Calculated properties

Within AM05, Zn3Hg2S2Se3 (R3m, rhombohedral) is found to have a heat of formation of -0.4 eV per atom.

When AlCoMn2 (F-43m) is measured, the net moment is 0.482 μB/atom (on a polycrystal). inverse Heusler AlCoMn2 ((001) plane strained biaxially by +2.4%, remaining dimensions unchanged) was studied in GGA-PBEsol (remark: doubtful), where its magnetic moment equals 0.5 Bohr magnetons per atom.

Ca2CuNi2O5 (Cmmm) was studied in PBE+U, where its lattice constant a equals 3.880 Å, its unit cell dimension b equals 19.71 Å and its unit-cell parameter c equals 3.220 Å.

Within MACE-MPA-0 (machine-learned potential), Zn3Mg2O5 (Imm2, orthorhombic) (+1% equibiaxial strain in (001)) is found to have a strain energy of 0.806 meV per atom and an average in-plane stress (tensile positive) of 1.021 GPa.

A free-standing 2D crystal of PbO (in-plane uniaxial ε = +2.4%, ⊥ shortest lattice translation) was studied in GGA-PBE, where its CBM effective mass equals 0.44 m0.

perovskite CdCsF3 ((001) plane strained biaxially by +2%, remaining dimensions unchanged) was studied in GGA-PBEsol, where its CBM effective mass equals 0.40 m0.

Within LDA, cubic CsO4Cl (under uniaxial strain of +1% in the [110] direction) (remark: doubtful) is found to have a hole effective mass mh* harmonically averaged over directions of 2.661 m0.

Within GFN1-xTB (tight binding), Al2PAs (P3m1, trigonal) (+3.6% equibiaxial strain in (0001)) is found to have an atomic volume of 23 Å³/atom.

h-WO3 (P6/mmm, hexagonal) was studied in PET-OMat-S (machine-learned potential), where its energy per atom referenced to the P4/nmm structure equals 3.25 meV per atom.

Within GGA-PBEsol, HfZr3N4 (Pm-3m) is found to have an atomic volume of 12 Å³/atom.

LaV2PbO6 (Cmmm) was studied in PBE+U, where its heat of formation equals -2.7 eV per atom.

Within GGA-PBEsol, Pt4RuMoSi6 (Pm, monoclinic) (sheared by +3.38% between the [010] and [001] axes) is found to have an average distance from each atom to its closest neighbor of 2.414 Å, a shortest Pt–X distance (X in the first shell) of 2.361 Å and a maximum first-shell Pt–neighbour separation r_max of 2.969 Å.

YLuO3 (P3m1, trigonal) was studied in GGA-PBEsol (remark: doubtful), where its maximum first-shell Lu–neighbour separation r_max equals 2.215 Å.

Ni2CoPt (R3m, rhombohedral) was studied in GGA-PBE, where its magnetic moment equals 0.8 Bohr magnetons per atom.

TiS2 (P-3m1, trigonal) was studied in LDA (remark: without LO-TO splitting), where its ω_max(Γ) equals 390 cm-1.

Within LDA, Ni6PtFe (Pmm2, orthorhombic) is found to have a mean density of states in a window of roughly ±0.2 eV centred on EF of 1.280 states/eV per atom, a spin polarization near EF of -66.34 % and a maximum site-projected spin moment of 2.760 Bohr magnetons.

hexagonal Ta5Si3 (P63/mcm) (-1% biaxial strain in the (0001) plane) was studied in PET-OMAD-S (machine-learned potential), where its strain energy equals 4.522 meV per atom and its average in-plane stress (tensile positive) equals -4.649 GPa.

Within rev-vdW-DF2, TaMoTe4 (P-6m2, hexagonal) (-1% equibiaxial strain in (0001)) is found to have a strain component in the direction normal to (0001) of 0.684 %.

InCuF2Cl2 (P4mm, tetragonal) was studied in LDA (remark: doubtful: it relaxed to a cell whose proportions differ from the given one's by over 8%), where its mean density of states in a window of roughly ±0.2 eV centred on EF equals 0.253 states/eV per atom.

Mn2OSe (P-4m2, tetragonal) was studied in mBJ (remark: doubtful), where its CBM effective mass equals 0.78 m0.

Within GGA-PBEsol, Zr2Pb3O7 (I4/mmm, tetragonal) (remark: without LO-TO splitting) is found to have an ω_max(Γ) of 697 cm-1.

A sheet of ZrSSe was studied in HSE06+SOC (remark: doubtful), where its valence band maximum below the vacuum level equals 6.2 eV.

Within GGA-PBE, MoNbN2 (P-3m1, trigonal) is found to have a softest optical mode frequency at q = 0 (negative if unstable) of 188.2 cm-1.

Within r²SCAN, NiZrSi2 (Pmn2_1, orthorhombic) (+0.8% equibiaxial strain in (001)) is found to have a calculated VBM–CBM gap of 0.0 eV.

Within mBJ, Cd2ZnTe3 (Cm) is found to have a calculated minimum direct band gap of 1.718 eV.

Within GFN1-xTB (tight binding), GeSi11 (Cm) (+3.6% biaxial strain in the (001) plane) is found to have a calculated VBM–CBM gap of 0.2 eV.

Within GGA-PBE, SiGe (Cm, monoclinic) (under 0.5 GPa) is found to have a calculated minimum direct band gap of 1.002 eV.

Within revTPSS, ζ-Fe2N-type W2C is found to have an atomic volume of 12 Å³/atom.

Within PET-OMat-S (machine-learned potential), TaP (I4_1md, tetragonal) is found to have a Voigt–Reuss–Hill shear modulus of 116.5 GPa, a polycrystalline Young's modulus (Hill) of 294.4 GPa, an energy relative to the WC-type phase of -3.73 meV per atom, a VRH Poisson's ratio of 0.263, a longitudinal acoustic velocity (polycrystalline average) of 5.732 km/s and a vt (polycrystal) of 3.249 km/s.

Within GGA-PBE, IrAg6Co5 (P3m1, trigonal) is found to have a heat of formation of 0.3 eV per atom.

Within GGA-PBE, ZrMoN2 (P-6m2) is found to have an atomic volume of 13 Å³/atom.

AlGa2ScO6 (Cm, monoclinic) was studied in GLLB-SC, where its calculated minimum direct band gap equals 5.086 eV.